Compound	Symmetry	lab value	Theory	Calculated smallest direct band-gap energy Eg,dir [eV]	Bandgap calculated with spin–orbit coupling (SOC) [eV]
Ag2BaGeS4	I-42m	band gap 2.02 eV (powder, UV-Vis-NIR diffuse reflectance)	hybrid DFT (HSE06)	2.17	1.66
chalcopyrite-type GeP2Zn	-	smallest direct gap 2.39 eV (300 K, reflectance spectra), band gap 2.0 eV (single crystal, absorption edge and electroreflectance)	hybrid DFT (HSE06)	2.01	1.86